Calculated properties

When titanium trifluoride (space group C2/c) is calculated with r²SCAN+U+rVV10, the μ_0M is 0.23 T and the E(lowest non-FM order) − E(FM) is 3 meV per magnetic atom.
When 211 MAX phase AlCNb2 is calculated with DFT-r2SCAN, the G is 120 GPa and the Young's modulus E is 296 GPa. Experiment gives it a shear modulus of 117 GPa and a Young's modulus of 294 GPa (polycrystal).
We ran r²SCAN+U on CaFe3O12Si4 (space group C2) and found that its ρ is 3.80 g/cc and its formation energy with respect to competing phases is 7 meV atom⁻¹.
We ran DFT-HSE06 on BaSr2O3 (space group P-3m1) and found that its calculated bandgap is 4.15 eV.
When the (01-12) facet of Ge5Mn12 (space group R32) is calculated with DFT-r2SCAN, the E_surf is 1.34 J m⁻².
We ran DFT-HSE06 on Al2MgS2Se2 (space group R-3m) and found that its calculated smallest valence-to-conduction band separation at the same k-point is 3.24 eV.
We ran r²SCAN+rVV10 on wurtzite lithium bromide and found that its ρ is 2.94 g/cc, its formation energy with respect to competing phases is 13 meV atom⁻¹ and its atomisation energy per atom is 3.27 eV per atom. Measurements on LiBr (Fm-3m) find a cohesive energy of 149.7 kcal/mol (298 K). Measurements on LiBr (cubic, Fm-3m) find a density of 3.46 g/cm³ (298 K).
When Mn2O5Sr2 (space group Pbam) is calculated with r²SCAN+U, the G is 81 GPa and the Young's modulus E is 199 GPa.
We ran r²SCAN+rVV10 on Hf(CN2)2 (space group Pbcn) and found that its G is 19 GPa and its Young's modulus E is 51 GPa.
When AlAsSeZn (space group R3m) is calculated with DFT-r2SCAN, the formation energy from the elements is -0.74 eV per atom.
We ran DFT-r2SCAN on Ga3Pm2Ru (space group P63/mmc) and found that its compression modulus is 99 GPa.
When CaZn (space group Cmcm) is calculated with DFT-r2SCAN, the G is 15 GPa and the Young's modulus E is 39 GPa.